Within r2SCAN+U+rVV10, CuMg(OH)4 [P-1] is found to have a cell volume per atom of 9 A^3/atom.
a (110)-oriented Ni<sub>2</sub>Sm<sub>2</sub>Li surface [P4/mbm] was studied in RPBE (remark: on (110), next to Li, Ni and Sm), where its RPBE activation energy for N<sub>2</sub>* dissociation equals 0.73 eV.
Experimentally, Ta2O5 (Amm2) has a band gap of 4.0 eV (powder, diffuse reflectance). tantalum(V) oxide [P6/mmm] was studied in HSE06 hybrid DFT, where its computed bandgap energy equals 4.0 eV.
Ga<sub>3</sub>Ru<sub>4</sub>Ge [Pmmm] was studied in r2SCAN meta-GGA, where its cell volume per atom equals 13 A^3/atom.
Within r2SCAN+rVV10, Cd4Te3S [R3m] is found to have a magnetic moment per atom of 0.0 μB per atom.
Within r2SCAN meta-GGA, GaCoMgO<sub>4</sub> [Imma] is found to have a shear modulus of 86 GPa and a modulus of elasticity in tension of 225 GPa.
In experiments on Ba2YCu3O6 (P4/mmm), the bulk modulus is 125 GPa (tetragonal, high-pressure X-ray diffraction). tetragonal Ba2YCu3O6 [P4/mmm] was studied in r2SCAN meta-GGA, where its bulk elastic modulus equals 105 GPa.
Within r2SCAN meta-GGA, CuMgSm [P-62m] is found to have a mass density of 5.97 g/cm3, a decomposition energy (negative if stable) of 8 meV atom⁻¹ and a density of states at the Fermi level of 0.84 per eV per atom.
a (110)-oriented Hf<sub>3</sub>Sr<sub>8</sub>Ge<sub>5</sub>O<sub>24</sub> surface [I4<sub>1</sub>/a] was studied in r2SCAN meta-GGA (remark: may be polar), where its specific surface energy equals 1.5 J m-2.
Within r2SCAN meta-GGA, Re<sub>4</sub>Mo<sub>2</sub>V<sub>3</sub>N<sub>8</sub> [Pmn2<sub>1</sub>] is found to have a ΔE<sub>f</sub> of -0.6 eV per atom.
Ag4Ru4O13 [F-43m] was studied in r2SCAN meta-GGA, where its ΔE<sub>f</sub> equals -0.7 eV per atom.
Within HSE06 hybrid DFT, CdGe<sub>3</sub>O<sub>7</sub> [C2] is found to have a ΔE<sub>f</sub> of -1.6 eV per atom.
Be<sub>3</sub>ZnSe<sub>4</sub> [Pmn2<sub>1</sub>] was studied in r2SCAN+rVV10, where its bulk elastic modulus equals 77 GPa.
Within r2SCAN+rVV10, Cs3BiSe4 [P21/c] is found to have a cell volume per atom of 39 A^3/atom.
Within G0W0 with spin-orbit coupling, AlRb<sub>3</sub>O<sub>3</sub> [P-1] is found to have a computed bandgap energy of 4.8 eV.
Within HSE06 hybrid DFT, Pd<sub>3</sub>Fr<sub>2</sub>Se<sub>4</sub> [Fmmm] is found to have a computed smallest direct gap of 2.16 eV and a computed energy gap including spin-orbit interaction of 1.84 eV.
Within the study of doping limits (r2SCAN, against HSE06's band edges), strontium scandate [Cmcm] is found to have an n-type dopability limit below the conduction-band minimum (CBM) of -0.80 eV and a lowest Fermi level attainable by p-type doping, referenced to the VBM of 0.72 eV.
V<sub>3</sub>Al<sub>3</sub>O<sub>8</sub> [R3m] was studied in r2SCAN meta-GGA, where its shear modulus equals 112 GPa and its modulus of elasticity in tension equals 286 GPa.
Within r2SCAN meta-GGA, a (101)-oriented Cu<sub>7</sub>Se<sub>4</sub> surface [Pnma] (remark: perhaps lowered by a distortion) is found to have a specific surface energy of 0.2 J m-2.
Within r2SCAN meta-GGA, a (103)-oriented Co<sub>2</sub>YP<sub>2</sub> surface [I4/mmm] is found to have a specific surface energy of 1.4 J m-2.
Within DFT (PBEsol), Al<sub>2</sub>Be<sub>3</sub>Ge<sub>3</sub>As<sub>8</sub> [I-43m] is found to have a ΔE<sub>f</sub> of -0.2 eV per atom.
TiTl<sub>2</sub>O<sub>5</sub> [Pnma] was studied in HSE06+D3, where its cell volume per atom equals 12 A^3/atom.
MoTi<sub>2</sub>Te<sub>2</sub>S<sub>4</sub> [R-3m] was studied in r2SCAN+rVV10, where its cell volume per atom equals 21 A^3/atom.
Within HSE06 hybrid DFT, RhPb<sub>15</sub>S<sub>32</sub> [C2] is found to have a computed bandgap energy of 0.0 eV.